Computed values

Task: estimate the PBEsol on HSE06 bands with spin–orbit coupling result for rhombohedral Al$_4$C$_3$ (at 8 GPa).
Answer: electron mobility averaged over all directions at 300 K 292.1 cm2/V·s, in-plane (basal) electron mobility at 300 K 361.2 cm2/V·s, c-axis component of the electron mobility tensor at 300 K 153.9 cm2/V·s, μ$_p$ at 300 K (isotropic average) 21.83 cm2/V·s and μ$_h$,ab (300 K) 27.57 cm2/V·s

Q: What does PBEsol on HSE06 bands with spin–orbit coupling give for zincblende AlSb (at 4 GPa)?
A: The electron mobility averaged over all directions at 300 K is 370.7 cm2/V·s and the μ$_p$ at 300 K (isotropic average) is 519.7 cm2/V·s.
In experiments on AlSb (ZnS type, F-43m) at ambient pressure, the electron mobility is 200 cm²/(V s). In experiments on AlSb (zincblende, F-43m) at ambient pressure, the hole mobility is 400 cm²/(V s) (300 K).

Task: estimate the PBEsol on HSE06 bands with spin–orbit coupling result for rocksalt MgS (Fm$\bar{3}$m, cubic).
Answer: electron mobility averaged over all directions at 300 K 138.4 cm2/V·s

Q: What does PBEsol on HSE06 bands with spin–orbit coupling give for w-BN (at 2.5 GPa)?
A: The electron mobility averaged over all directions at 300 K is 2642 cm2/V·s, the in-plane (basal) electron mobility at 300 K is 2411 cm2/V·s, the c-axis component of the electron mobility tensor at 300 K is 3105 cm2/V·s, the μ$_p$ at 300 K (isotropic average) is 508.8 cm2/V·s, the μ$_h$,ab (300 K) is 572.2 cm2/V·s and the hole mobility parallel to c at T = 300 K is 381.8 cm2/V·s.
When BN (cubic, F-43m) is measured, the hole mobility is 500 cm²/(V s) (300 K, p-type, acceptor concentration 5e18 cm-3). When BN (cubic, F-43m) at ambient pressure is measured, the electron mobility is 200 cm²/(V s) (300 K) and the hole mobility is 500 cm²/(V s) (300 K). When BN (zincblende, F-43m) is measured, the electron mobility is 200 cm²/(V s) (n-type, highest achieved, donor density 6e16 cm-3).

Q: What does PBEsol on HSE06 bands with spin–orbit coupling give for cubic BAs (F-43m) (+1.2% biaxial strain in the (001) plane)?
A: The electron mobility averaged over all directions at 300 K is 2018 cm2/V·s, the electron mobility (strain-plane average, 300 K) is 2806 cm2/V·s, the μ$_e$,⊥(300 K) along the strain-plane normal is 442.9 cm2/V·s, the μ$_p$ at 300 K (isotropic average) is 5829 cm2/V·s, the average hole mobility in the strained plane at 300 K is 6042 cm2/V·s and the hole mobility μ$_h$ normal to the plane of strain at 300 K is 5401 cm2/V·s.

Q: What does PBEsol on HSE06 bands with spin–orbit coupling give for rocksalt CaS (-1% uniaxial strain along [001])?
A: The electron mobility averaged over all directions at 300 K is 83.92 cm2/V·s, the μ$_e$ along the stress axis at 300 K is 81.22 cm2/V·s and the average electron mobility perpendicular to the stress at 300 K is 85.27 cm2/V·s.

Task: estimate the PBEsol on HSE06 bands with spin–orbit coupling result for alpha-MgH$_2$ (P4$_2$/mnm, tetragonal).
Answer: electron mobility averaged over all directions at 300 K 169.2 cm2/V·s, in-plane (basal) electron mobility at 300 K 160.8 cm2/V·s and c-axis component of the electron mobility tensor at 300 K 185.9 cm2/V·s

Task: estimate the PBEsol on HSE06 bands with spin–orbit coupling result for zincblende BP (F$\bar{4}$3m, cubic) (+0.75% biaxial strain in the (110) plane).
Answer: electron mobility averaged over all directions at 300 K 1461 cm2/V·s, electron mobility (strain-plane average, 300 K) 1592 cm2/V·s, μ$_e$,⊥(300 K) along the strain-plane normal 1197 cm2/V·s, μ$_p$ at 300 K (isotropic average) 2139 cm2/V·s, average hole mobility in the strained plane at 300 K 1374 cm2/V·s and hole mobility μ$_h$ normal to the plane of strain at 300 K 3668 cm2/V·s
Measurements on unstrained BP (F-43m) find an electron mobility of 120 cm²/(V s) (300 K, drift mobility, purest material). Measurements on unstrained BP (sphalerite, low-temperature, F-43m) find a hole mobility of 70 cm²/(V s) (298 K).

Task: estimate the PBEsol on HSE06 bands with spin–orbit coupling result for zincblende GaAs.
Answer: electron mobility averaged over all directions at 300 K 9152 cm2/V·s, electron mobility (strain-plane average, 300 K) 9152 cm2/V·s, μ$_e$,⊥(300 K) along the strain-plane normal 9152 cm2/V·s, μ$_p$ at 300 K (isotropic average) 401.4 cm2/V·s, average hole mobility in the strained plane at 300 K 401.4 cm2/V·s and hole mobility μ$_h$ normal to the plane of strain at 300 K 401.4 cm2/V·s
Measurements on it find an electron mobility of 8500 cm²/(V s) (300 K, handbook's upper value for pure samples) and a hole mobility of 400 cm²/(V s) (300 K, handbook's upper value for pure samples).

Task: estimate the PBEsol on HSE06 bands with spin–orbit coupling result for B1 SrS (-0.5% uniaxial strain along [001]).
Answer: electron mobility averaged over all directions at 300 K 56.37 cm2/V·s, μ$_e$ along the stress axis at 300 K 55.89 cm2/V·s and average electron mobility perpendicular to the stress at 300 K 56.60 cm2/V·s

Q: What does PBEsol on HSE06 bands with spin–orbit coupling give for ordered Cd$_{0.5}$Zn$_{0.5}$S (P$\bar{4}$m2, tetragonal) (-1.2% biaxial strain in the (001) plane)?
A: The electron mobility averaged over all directions at 300 K is 401.2 cm2/V·s, the electron mobility (strain-plane average, 300 K) is 401.1 cm2/V·s, the μ$_e$,⊥(300 K) along the strain-plane normal is 401.5 cm2/V·s, the μ$_p$ at 300 K (isotropic average) is 48.70 cm2/V·s, the average hole mobility in the strained plane at 300 K is 49.69 cm2/V·s and the hole mobility μ$_h$ normal to the plane of strain at 300 K is 46.74 cm2/V·s.

Q: What does PBEsol on HSE06 bands with spin–orbit coupling give for zincblende ZnSe (-1.6% uniaxial strain along [001])?
A: The electron mobility averaged over all directions at 300 K is 800.6 cm2/V·s, the μ$_e$ along the stress axis at 300 K is 802.7 cm2/V·s, the average electron mobility perpendicular to the stress at 300 K is 799.6 cm2/V·s, the μ$_p$ at 300 K (isotropic average) is 88.31 cm2/V·s, the 300 K mobility of holes in the loading direction is 107.8 cm2/V·s and the average μ$_h$ normal to the stress axis at 300 K is 78.56 cm2/V·s.
In experiments on unstrained ZnSe (F-43m), the electron mobility is 0.053 m²/(V s) (300 K) and the hole mobility is 28 cm²/(V s) (298 K).

Q: What does PBEsol on HSE06 bands with spin–orbit coupling give for BaAlGeH (P3m1, trigonal) (+0.8% uniaxial strain along [0001])?
A: The electron mobility averaged over all directions at 300 K is 124.5 cm2/V·s, the μ$_e$ along the stress axis at 300 K is 44.23 cm2/V·s, the average electron mobility perpendicular to the stress at 300 K is 164.6 cm2/V·s, the μ$_p$ at 300 K (isotropic average) is 162.0 cm2/V·s, the 300 K mobility of holes in the loading direction is 80.80 cm2/V·s and the average μ$_h$ normal to the stress axis at 300 K is 202.6 cm2/V·s.

Q: What does PBEsol on HSE06 bands with spin–orbit coupling give for Ga$_2$AlN$_3$ (P3m1, trigonal)?
A: The electron mobility averaged over all directions at 300 K is 1330 cm2/V·s, the in-plane (basal) electron mobility at 300 K is 1326 cm2/V·s, the c-axis component of the electron mobility tensor at 300 K is 1338 cm2/V·s, the μ$_p$ at 300 K (isotropic average) is 59.21 cm2/V·s, the μ$_h$,ab (300 K) is 81.16 cm2/V·s and the hole mobility parallel to c at T = 300 K is 15.31 cm2/V·s.

Q: What does PBEsol on HSE06 bands with spin–orbit coupling give for antifluorite Na$_2$Te (-1% uniaxial strain along [001])?
A: The electron mobility averaged over all directions at 300 K is 129.8 cm2/V·s, the μ$_e$ along the stress axis at 300 K is 129.4 cm2/V·s and the average electron mobility perpendicular to the stress at 300 K is 130.0 cm2/V·s.

Q: What does PBEsol on HSE06 bands with spin–orbit coupling give for B4 ZnO (+1.2% biaxial strain in the (0001) plane)?
A: The electron mobility averaged over all directions at 300 K is 310.8 cm2/V·s, the electron mobility (strain-plane average, 300 K) is 342.6 cm2/V·s and the μ$_e$,⊥(300 K) along the strain-plane normal is 247.1 cm2/V·s.
Experiment gives unstrained ZnO (wurtzite, P63mc) an electron mobility of 200 cm²/(V s) (bulk).

Q: What does PBEsol on HSE06 bands with spin–orbit coupling give for B$_3$N$_2$As (I$\bar{4}$m2, tetragonal) (+1.6% biaxial strain in the (001) plane)?
A: The electron mobility averaged over all directions at 300 K is 453.1 cm2/V·s, the electron mobility (strain-plane average, 300 K) is 628.0 cm2/V·s, the μ$_e$,⊥(300 K) along the strain-plane normal is 103.4 cm2/V·s, the μ$_p$ at 300 K (isotropic average) is 113.3 cm2/V·s, the average hole mobility in the strained plane at 300 K is 149.0 cm2/V·s and the hole mobility μ$_h$ normal to the plane of strain at 300 K is 41.98 cm2/V·s.

Q: What does PBEsol on HSE06 bands with spin–orbit coupling give for rock-salt SrTe (Fm-3m) (+1.2% biaxial strain in the (110) plane)?
A: The electron mobility averaged over all directions at 300 K is 67.11 cm2/V·s, the electron mobility (strain-plane average, 300 K) is 67.05 cm2/V·s, the μ$_e$,⊥(300 K) along the strain-plane normal is 67.22 cm2/V·s, the μ$_p$ at 300 K (isotropic average) is 53.52 cm2/V·s, the average hole mobility in the strained plane at 300 K is 47.01 cm2/V·s and the hole mobility μ$_h$ normal to the plane of strain at 300 K is 66.56 cm2/V·s.

Task: estimate the PBEsol on HSE06 bands with spin–orbit coupling result for ScAlN2 (P3m1) (-3% biaxial strain in the (0001) plane).
Answer: electron mobility averaged over all directions at 300 K 47.89 cm2/V·s, electron mobility (strain-plane average, 300 K) 70.66 cm2/V·s, μ$_e$,⊥(300 K) along the strain-plane normal 2.352 cm2/V·s, μ$_p$ at 300 K (isotropic average) 20.38 cm2/V·s, average hole mobility in the strained plane at 300 K 22.71 cm2/V·s and hole mobility μ$_h$ normal to the plane of strain at 300 K 15.73 cm2/V·s

Q: What does PBEsol on HSE06 bands with spin–orbit coupling give for B3 AlP?
A: The electron mobility averaged over all directions at 300 K is 521.6 cm2/V·s, the μ$_e$ along the stress axis at 300 K is 521.6 cm2/V·s, the average electron mobility perpendicular to the stress at 300 K is 521.6 cm2/V·s, the μ$_p$ at 300 K (isotropic average) is 96.74 cm2/V·s, the 300 K mobility of holes in the loading direction is 96.74 cm2/V·s and the average μ$_h$ normal to the stress axis at 300 K is 96.74 cm2/V·s.
Experimentally, it has an electron mobility of 80 cm²/(V s) (295 K, Hall mobility).

Task: estimate the PBEsol on HSE06 bands with spin–orbit coupling result for LiScS$_2$ (R$\bar{3}$m, rhombohedral) (+0.75% uniaxial strain along [1-100]).
Answer: electron mobility averaged over all directions at 300 K 69.92 cm2/V·s, μ$_e$ along the stress axis at 300 K 70.98 cm2/V·s, average electron mobility perpendicular to the stress at 300 K 69.38 cm2/V·s, μ$_p$ at 300 K (isotropic average) 33.61 cm2/V·s, 300 K mobility of holes in the loading direction 27.02 cm2/V·s and average μ$_h$ normal to the stress axis at 300 K 36.91 cm2/V·s

Q: What does PBEsol on HSE06 bands with spin–orbit coupling give for rock-salt CaSe (Fm-3m) (+2.4% biaxial strain in the (001) plane)?
A: The electron mobility averaged over all directions at 300 K is 61.37 cm2/V·s, the electron mobility (strain-plane average, 300 K) is 65.42 cm2/V·s, the μ$_e$,⊥(300 K) along the strain-plane normal is 53.26 cm2/V·s, the μ$_p$ at 300 K (isotropic average) is 36.12 cm2/V·s, the average hole mobility in the strained plane at 300 K is 34.22 cm2/V·s and the hole mobility μ$_h$ normal to the plane of strain at 300 K is 39.92 cm2/V·s.

Task: estimate the PBEsol on HSE06 bands with spin–orbit coupling result for ordered In$_{0.5}$Al$_{0.5}$N (R3m, rhombohedral) (+3% biaxial strain in the (0001) plane).
Answer: electron mobility averaged over all directions at 300 K 1423 cm2/V·s, electron mobility (strain-plane average, 300 K) 1455 cm2/V·s, μ$_e$,⊥(300 K) along the strain-plane normal 1359 cm2/V·s, μ$_p$ at 300 K (isotropic average) 56.13 cm2/V·s, average hole mobility in the strained plane at 300 K 75.80 cm2/V·s and hole mobility μ$_h$ normal to the plane of strain at 300 K 16.78 cm2/V·s

Task: estimate the PBEsol on HSE06 bands with spin–orbit coupling result for CuAu-ordered Ga$_{0.5}$Al$_{0.5}$N.
Answer: electron mobility averaged over all directions at 300 K 938.5 cm2/V·s, in-plane (basal) electron mobility at 300 K 999.4 cm2/V·s, c-axis component of the electron mobility tensor at 300 K 816.7 cm2/V·s, electron mobility (strain-plane average, 300 K) 999.4 cm2/V·s, μ$_e$,⊥(300 K) along the strain-plane normal 816.7 cm2/V·s and μ$_p$ at 300 K (isotropic average) 63.23 cm2/V·s
Experiment gives Ga0.5Al0.5N (alloy, P63mc) an electron mobility of 33.6 cm²/(V s) (film, doped, 1.4e+18 carriers per cm³, 295 K, Hall mobility, van der Pauw Hall effect) and an electron mobility of 74 cm²/(V s) (film, 4.4e+18 carriers per cm³, n-type, Si-In co-doped). Experiment gives Ga0.5Al0.5N (alloy, wurtzite, P63mc) a hole mobility of 2.7 cm²/(V s) (film, 2.2e+17 carriers per cm³, p-type, Mg-doped, on AlN/sapphire template).